How well do first-principles methods describe C6H18N4O4 (P21/c)?

Volume. Calculations give 7.92 Å³/atom with r²SCAN+rVV10. Measurements give 8.65 Å³/atom (298 K, diffraction).